DFT results

compound & space group & system & method & remark & calculated smallest direct gap [eV] & measured \\
\hline
BAlP2 & P-4m2 & +3% shear strain between [110] and [001] & HSE06@PBE & - & 1.440 & - \\
cubic ZnS & - & at 6 GPa & GW (G0W0@PBEsol) & - & 3.437 & ZnS (cubic, F-43m) at ambient pressure: band gap = 3.8 eV (single crystal) \\
WMoS$_2$Se$_2$ & P3m1 & - & DFT-LDA & - & 1.456 & WMoS2Se2 (alloy, P63/mmc): optical gap = 1.74 eV (nanostructure, UV-Vis absorbance) \\
K$_2$SrSnCl$_6$ & P4/mmm & - & DFT (PBE) & - & 1.704 & - \\
zinc-blende SiGe & F-43m & +1.12% shear strain between [110] and [001] & HSE06@PBE & - & 2.428 & - \\
Na$_2$CuInP$_2$ & P$\bar{4}$m2 & - & MS2 & - & 0.434 & - \\
SnCdO$_2$ & P4mm & on the lattice of SnZnO2 & HSE06@PBE & - & 1.621 & - \\
alpha-BiI & C2/m & +2.4% shear strain between [010] and [100] & r²SCAN+D3(BJ) & - & 0.921 & BiI (C2/m): band gap = 0.17 eV (roughly, a direct gap, at 80 K, by angle-resolved photoemission, on a single crystal) \\
AgInI2 & - & sheet, +1.6% uniaxial strain along a shortest lattice vector & DFT (PBE) & - & 2.289 & - \\
YIn2N3 & C2/c & - & PBE0@PBE & - & 2.582 & - \\
alpha-Ga$_2$O$_3$ & - & - & DFT (PBE) & - & 2.448 & smallest direct gap = 5.3 eV (α (corundum)) \\
Li$_2$TaNbO$_6$ & R$\bar{3}$ & - & DFT-LDA & - & 3.076 & - \\
GeSiC2 & R3m & -1% biaxial strain in the (11-20) plane & PBE0@PBE & - & 4.265 & - \\
Hf$_2$ZrO$_6$ & Immm & - & DFT-LDA & - & 3.447 & - \\
RbMgBi & P4/nmm & - & revTPSS & - & 0.526 & - \\
zinc-blende BP & F-43m & -1.5% uniaxial strain along [111] & GW (G0W0@PBE) & - & 4.147 & BP (F-43m): smallest direct gap = 4.25 eV (film, photo- and electroreflectance) \\
Ca$_2$PI & R$\bar{3}$m & +2.4% uniaxial strain along [11-20] & HSE06@PBE & - & 2.895 & - \\
CdZnBr$_4$ & - & 2D sheet, on the lattice of CdZnCl4 & HSE06 hybrid DFT & - & 4.729 & - \\
Na$_3$LiZn$_2$S$_4$ & Imm2 & at 20 GPa & HSE06@PBE & - & 3.126 & - \\
GaP & - & -3% biaxial strain in the (001) plane, other dimensions held & HSE06@PBE & - & 2.952 & unstrained GaP (sphalerite, F-43m): smallest direct gap = 2.9 eV \\
ZrHfO$_4$ & I$\bar{4}$m2 & on the lattice of ZrTiO4 & DFT (PBE) & - & 4.444 & - \\
Sn$_3$SiO$_8$ & Cmmm & - & revPBE & - & 1.006 & - \\
Al$_3$P$_2$As & P3m1 & +2.4% biaxial strain in the (0001) plane, other dimensions held & GW (G0W0@PBE) & - & 2.723 & - \\
Ge$_2$ZrSnO$_6$ & R3m & -1% biaxial strain in the (10-10) plane & B3LYP & - & 4.476 & - \\
BN & P$\bar{6}$m2 & - & HSE06@PBE & - & 5.832 & BN (hexagonal layered, P63/mmc): smallest direct gap = 6.36 eV (film, 300 K, photocurrent excitation spectroscopy) \\
tetragonal ZrOS & - & -0.75% biaxial strain in the (001) plane & GW (G0W0@PBE) & - & 1.575 & - \\
ZrS$_2$ & Pa$\bar{3}$ & - & HSE06 hybrid DFT & - & 1.193 & - \\
AlB$_3$N$_4$ & C2/m & - & rVV10 & - & 2.755 & - \\
Ba$_2$ScTaO$_6$ & P4/mmm & -3.6% biaxial strain in the (001) plane & r2SCAN meta-GGA & - & 1.659 & unstrained Ba2ScTaO6 (Fm-3m): band gap = 4.66 eV (powder, diffuse reflectance) \\
AlB$_5$P$_6$ & P$\bar{6}$2m & at 2 GPa & PBE+D3(BJ) & doubtful: the gap is so narrow that the bands may be crossed or inverted & 0.374 & - \\
Cd$_2$STe & P3m1 & - & HSEsol & - & 0.841 & - \\
Mo$_2$Se$_3$Te & Pmm2 & - & HSE06@PBE & - & 1.353 & Mo2Se3Te (alloy, P63/mmc): optical gap = 1.42 eV (1 layer, photoluminescence peak) \\